Calculated properties

| Crystal | Symmetry | Theory | Remark | Result | measured |
|---|---|---|---|---|---|
| RbInSb₂ | No. 122 | r2SCAN+rVV10 | - | magnetization M 0.00 μB/atom | - |
| MgAl2Se4 | R-3m | HSE06 | - | computed smallest valence-to-conduction band separation at the same k-point 2.03 eV | - |
| α-PdCl2 | Pnnm | HSE06 | - | computed smallest valence-to-conduction band separation at the same k-point 2.83 eV | - |
| MnHPO4·H2O | Ama2 | r2SCAN+U+rVV10 | - | D_calc 2.90 g/cm3 | - |
| CaHfF₆ | No. 163 | r²SCAN | - | heat of formation -4.13 eV/atom | - |
| Zn₂VO₄ | No. 74 | r2SCAN+U | - | D_calc 5.52 g/cm3; energy relative to competing phases 20 meV per atom | Zn2VO4 (Fd-3m): density = 5200 kg/m³ |
| Co3S2Br2 | P-4m2 | r2SCAN+rVV10 | - | magnetization M 0.00 μB/atom | - |
| Na3Ag2Cu(CN)6 | C2/m | r²SCAN | - | energy relative to competing phases 212 meV per atom | - |
| CuSiAsSe | No. 31 | HSE06 | - | computed electronic band gap 0.89 eV | - |
| NaCrBrCl2 | Cc | r2SCAN+rVV10 | - | D_calc 3.26 g/cm3; energy relative to competing phases 42 meV per atom; E_coh 3.34 eV/atom; D(E_F) 0.19 per eV per atom | - |
| cubic CsHgCl₃ | - | r2SCAN+rVV10 | - | heat of formation -1.50 eV/atom | - |
| lithium thioantimonate (Li₃SbS₄) | No. 121 | HSE06 | - | atomic volume 21.8 Å³/atom | - |
| tetragonal bismuth oxide bromide | No. 129 | r2SCAN+rVV10 | - | atomic volume 20.9 Å³/atom | volume = 20.64 Å³/atom (diffraction) |
| Fe₃Rh | No. 221 | r²SCAN | - | heat of formation -0.16 eV/atom | - |
| Th2NbN3 | Immm | r²SCAN | - | D_calc 10.63 g/cm3; energy relative to competing phases 85 meV per atom; E_coh 7.00 eV/atom; D(E_F) 0.38 per eV per atom | - |
| tricobalt phosphide (Co₃P) | No. 82 | r²SCAN | - | heat of formation -0.26 eV/atom | - |
| Gd₄BiO₄Br | No. 59 | r2SCAN+rVV10 | - | heat of formation -3.09 eV/atom | - |
| vanadium(III) oxyfluoride (VOF) | No. 198 | PBE | - | atomic volume 10.1 Å³/atom | - |
| RuOCl2 | Immm | r2SCAN+rVV10 | - | D_calc 4.30 g/cm3; energy relative to competing phases -32 meV per atom; E_coh 4.03 eV/atom | - |
| Tm₂AlO₄Br | No. 63 | PBE | 4f moments left out | magnetization M 0.00 μB/atom | - |
| NdCu₂Zn₂Ga₄ | No. 123 | r²SCAN | - | atomic volume 16.2 Å³/atom | - |
| scheelite hafnium germanate | - | HSE06 | - | atomic volume 10.3 Å³/atom | volume = 10.34 Å³/atom (diffraction) |
| PtAl₂Br₈ | No. 12 | r2SCAN+rVV10 | - | magnetization M 0.00 μB/atom | - |
| TiVCoB₂ | No. 65 | r²SCAN | - | magnetization M 0.38 μB/atom | - |
| Na₂GeSe₃ | No. 14 | r2SCAN+rVV10 | - | atomic volume 25.9 Å³/atom | - |
| SrPd3H | P4mm | r²SCAN | - | computed electronic band gap 0.00 eV | - |
| manganese monoxide (MnO) | No. 216 | r2SCAN+U | - | magnetization M 0.00 μB/atom | - |
| Ba2PoO4 | Cmce | r²SCAN | - | magnetization M 0.00 μB/atom | - |
| inverse spinel Mg2SnO4 | Imma | G₀W₀@r2SCAN | - | computed smallest vertical QP gap minus fundamental QP gap (G₀W₀ without e–h interaction) 0.00 eV | - |
| Mn₁₈VO₂₀ | No. 111 | r2SCAN+U | - | computed electronic band gap 0.00 eV | - |
| LuBiF₆ | No. 31 | r²SCAN | - | r2SCAN high-frequency relative permittivity 2.95 | - |
| MnPd₂O₆ | No. 6 | r2SCAN+U | - | energy relative to competing phases 38 meV per atom | - |